| Compound | Space group | Case | Functional | Remark | Result | lab value |
|---|---|---|---|---|---|---|
| rhombohedral GeSb₂Se₂Te₂ | R3m | - | rev-vdW-DF2 | - | hole effective mass (harmonic mean over directions) 0.294 m₀ | - |
| orthorhombic Li₃BS₃ | Pnma | Ge_B center, 1-in-4 replacement | DFT-PBEsol | - | theoretical largest spacing between adjacent energy levels near the Fermi level 1.508 eV; theoretical energy separation between the highest filled and lowest empty states 0.449 eV | - |
| MgCdZn2O4 | Cm | (010) surface, 8.4 Å film | DFT-PBE | - | E_vac − E_CBM 4.48 eV | - |
| trigonal HfZrSSe₃ | P3m1 | neutral V_S center, +0.75% biaxial strain in the (0001) plane, 24-atom supercell | PBE+D3(BJ) | doubtful: the moment doesn't fit the electron count, so bands are partly filled on this k-mesh | total magnetic moment per cell 1.008 μ_B; largest atomic spin magnetic moment 0.127 μ_B | - |
| NbW3 | Cmmm | - | PET-OMat-S (machine-learned potential) | - | bulk modulus B 262 GPa | - |
| (111)-oriented B32 LiCd surface | - | thickness t = 7.8 Å | WC | doubtful: it includes the strain energy of another functional's geometry | γ_surf 0.71 J m-2 | - |
| (101̄0)-oriented trigonal AuCuIn₂ surface | P3̄m1 | thickness t = 7.3 Å | DFT-PBEsol | - | vacuum work function 3.99 eV | - |
| hexagonal Zr₃O | P6₃22 | neutral Oᵢ center, calculated in a cell of 24 atoms | DFT-PBE | - | density of states within about 0.4 eV of the Fermi energy 0.610 states/eV per atom | - |
| trigonal NbW₂MoSe₈ | P3m1 | - | DFT (LDA) | - | density of states within about 0.4 eV of the Fermi energy 0.216 states/eV per atom | - |
| fluorite-type CoSi2 | Fm-3m | - | DFT-r2SCAN | - | cell length a 5.313 Å; ρ 5.097 g/cm3; average nearest-neighbor distance 2.301 Å; shortest interatomic distance 2.301 Å | a = 5.356 Å (CaF2 structure, 298 K), density = 4.9 g/cm³ (cubic, 298 K) |
| (110)-oriented half-Heusler MnNiAs surface | - | thickness t = 10.0 Å | DFT-r2SCAN | doubtful: it includes the strain energy of another functional's geometry | γ_surf 1.41 J m-2 | - |
| MgAl7 | P-6m2 | - | MACE-MPA-0 (machine-learned potential) | - | polycrystalline transverse sound velocity 2.549 km/s; θD from elastic constants 332.5 K | - |
| GeBi₂Te₄ | - | neutral Te_Bi center in a sheet, biaxial strain ε∥ = +1%, cell size 28 atoms | RPBE | doubtful: the moment doesn't fit the electron count, so bands are partly filled on this k-mesh | total magnetic moment per cell 0.526 μ_B; largest atomic spin magnetic moment 0.124 μ_B | - |
| rhombohedral Pt₂STe | R3m | sheet, 4 ML | DFT-PBE | doubtful | vacuum work function 4.60 eV | - |
| MgZnO2 | P3m1 | Mn substituting for Zn (site 3 of 3), 16.7% Mn | DFT-HSE06 | - | total magnetic moment per cell 5 μ_B; largest atomic spin magnetic moment 4.019 μ_B | - |
| orthorhombic InGa₂P₃ | Imm2 | - | PET-OMAD-S (machine-learned potential) | - | cell volume per atom 21.8 Å3/atom | - |
| rhombohedral Na | R3̄m | - | PW91 | - | density of states within about 0.4 eV of the Fermi energy 0.472 states/eV per atom | - |
| InGaAlP3 | Imm2 | (010) surface, 6.0 Å film | HSE06@PBE | - | theoretical direct band gap 1.509 eV | - |
| NbSe₂ | - | P_Se center in a sheet, 4.17% P-doped, at an in-plane biaxial strain of +0.5% | DFT-PBEsol | - | distance between the outermost atomic planes 3.400 Å; average nearest-neighbor distance at the 3-coordinate dopant site 2.411 Å; areal strain based on area per atom 0.000 % | - |
| monoclinic ZrSnSSe₃ | Cm | sheet, 2 ML | PBE+D3(BJ) | - | electron band mass 0.60 m₀ | - |
| cotunnite-type BaCl₂ | - | - | PET-OMat-S (machine-learned potential) | - | cell volume per atom 30.8 Å3/atom | volume = 29.24 Å³/atom (diffraction) |
| rhombohedral Al₃GaSbAs₃ | R3m | - | MACE-MPA-0+D3(BJ) (machine-learned potential) | - | formation enthalpy -0.30 eV/atom | - |
| trigonal Pb₂SnI₆ | P3̄m1 | neutral V_Sn center, vs. pure elements, 36 atoms/cell | PET-OMat-S+D3(BJ) (machine-learned potential) | - | E_form 2.25 eV | - |
| rhombohedral MoAsBr | R3m | sheet, 4 ML | PET-MAD-S 1.6+D3(BJ) (machine-learned potential) | - | cleaving energy 0.57 J m-2 | - |
| (101̄0)-oriented trigonal CoNi₂Si₆ surface | P3̄m1 | thickness t = 9.8 Å | DFT-r2SCAN | doubtful: it includes the strain energy of another functional's geometry | γ_surf 1.78 J m-2 | - |
| trigonal Ga₄PAs₃ | P3m1 | In_Ga center (site 3 of 4), 1-in-16 replacement | MACE-MPA-0+D3(BJ) (machine-learned potential) | - | substitution energy 0.62 eV | - |
| NaAg2CuI4 | P-42m | - | DFT-PBE | - | ρ 4.670 g/cm3; average nearest-neighbor distance 2.760 Å; cell length a 6.688 Å; length of lattice vector c 6.439 Å; average distance d_avg from Na to the 4 nearest atoms 3.045 Å; average distance d_avg from Ag to the 4 nearest atoms 2.885 Å | - |
| (112̄0)-oriented rhombohedral RbLuSe₂ surface | R3̄m | thickness t = 8.3 Å | HSE06@PBE | - | theoretical direct band gap 3.021 eV | - |
| (101̄0)-oriented rhombohedral ReRu surface | R3̄m | thickness t = 3.9 Å | DFT-PBEsol | - | theoretical Eg 0.00 eV | - |
| orthorhombic Cd₄S₃Te | Pmm2 | - | PET-OMat-S (machine-learned potential) | - | θD from elastic constants 198.8 K | - |
| (010)-oriented monoclinic Al₃PAsSb surface | Cm | thickness t = 8.2 Å | revPBE | - | ionization potential (IP) 5.11 eV | - |
| (010)-oriented monoclinic Cd₃ZnSe₄ surface | Cm | thickness t = 6.3 Å | rSCAN | - | ionization potential (IP) 6.14 eV | - |